1. NaAlSe2 (I-42d), -0.8% uniaxial strain along [110]: PET-OMat-S+D3(BJ) (machine-learned potential) (remark: doubtful: it relaxed to a cell whose proportions differ from the given one's by over 8%) V/N 25 Å³/atom [lab value: unstrained NaAlSe2 (C2/c): volume = 24.88 Å³/atom (diffraction)]
2. ordered AgAlS₀.₅Te₁.₅ (P1, #1), P1-type order, 50% pairs of dissimilar atoms: PET-OMat-S (machine-learned potential) V/N 29 Å³/atom
3. brannerite-type zinc metavanadate, biaxial ε_∥ = +1.5%, (010) plane: r2SCAN V/N 11 Å³/atom [lab value: unstrained ZnV2O6 (C2): volume = 11.07 Å³/atom (diffraction)]
4. BiSn₂Cu₆Sb (P6̄m2, #187): rSCAN V/N 18 Å³/atom
5. Be₂Hg₂MgSe₅ (I4̄m2, #119): PBEsol V/N 23 Å³/atom
6. VTe2 (P63mc), +1.5% biaxial strain in the (0001) plane: rev-vdW-DF2 V/N 25 Å³/atom [lab value: unstrained VTe2 (C2/m): volume = 24.47 Å³/atom (diffraction)]
7. cubic perovskite strontium tin oxide: HSE06 V/N 13 Å³/atom [lab value: SrSnO3 (Pnma): volume = 13.07 Å³/atom (diffraction)]
8. Y2Rh5P2 (P4/mmm): r2SCAN V/N 16 Å³/atom